Crystal & Symmetry & System & experiment & Theory & Mean atomic volume [Å³ per atom] \\
\hline
rhombohedral ordered Mg$_{0.25}$Zn$_{0.75}$O & R3m, rhombohedral & under uniaxial strain of +1% in the [1-100] direction & - & PBEsol & 11.9 \\
spinel In$_{2}$O$_{4}$Zn & Fd-3m, cubic & under uniaxial strain of -2.4% in the [001] direction & - & PET-MAD-S 1.6 (machine-learned potential) & 12.6 \\
hexagonal Mo$_{3}$S$_{8}$Sn & P-6m2, hexagonal & - & - & PBE+D3(BJ) & 18.3 \\
B2 AlNi & - & - & volume 11.96 Å³/atom (diffraction) & vdW-DF-cx & 11.8 \\
gamma-Ge$_{3}$N$_{4}$ & - & - & - & r²SCAN & 10.0 \\
tetragonal RhTa$_{2}$ & I4/mcm, tetragonal & - & - & r²SCAN & 17.0 \\
tetragonal HfN$_{3}$RuW & I4mm, tetragonal & - & - & PET-OMat-S (machine-learned potential) & 10.9 \\
In4GaAl2P7 & R3m & -1% uniaxial strain along [0001] & - & PBEsol & 23.0 \\
Bi2Se3 & Pnma & -2.4% biaxial strain in the (010) plane & unstrained Bi2Se3 (Pnma): volume 28.11 Å³/atom (diffraction) & MACE-MPA-0+D3(BJ) (machine-learned potential) & 27.2 \\
Ge3Sc2Se3Te3 & C2/m & - & - & r²SCAN & 25.9 \\
trigonal AsNPbTi & P3m1, trigonal & - & - & PET-OMat-S (machine-learned potential) & 20.0 \\
rhombohedral MoRu$_{11}$ & R32, rhombohedral & - & - & PET-MAD-S 1.6 (machine-learned potential) & 13.7 \\
orthorhombic MoNiSi$_{2}$ & Pmn2$_{1}$, orthorhombic & - & - & PET-OMat-S (machine-learned potential) & 12.8 \\
Ca2ZrSnO6 & P4/mmm & at 2.5 GPa & - & rigid-ion Morse (force field) & 13.3 \\
tetragonal CGe$_{3}$ & P-4m2, tetragonal & - & - & PBEsol & 16.9 \\
orthorhombic NbO$_{4}$Sc & Cmmm, orthorhombic & -1.2% equibiaxial strain in (010) & - & PBE & 11.8 \\